First-principles data

formula & symmetry & functional & result & lab value \\
\hline
Li₂AgSb & #225 & r2SCAN+rVV10 & volume 17.3 Å³ per atom & Li2AgSb (F-43m): volume = 17.83 Å³/atom (diffraction) \\
Fe₃ZnC & #221 & DFT (PBE) & formation energy from the elements 0.00 eV atom⁻¹ & - \\
LaSbOSe2 & Pmn21 & G0W0@r2SCAN & smallest vertical quasi-particle gap at the G₀W₀ level with an r²SCAN reference 0.46 eV; r2SCAN-based G0W0 direct–fundamental gap difference 0.00 eV & LaSbOSe2 (P4/nmm): band gap = 1.0 eV (powder, diffuse reflectance) \\
KF₃ & #166 & HSE06 hybrid DFT & formation energy from the elements -1.33 eV atom⁻¹ & - \\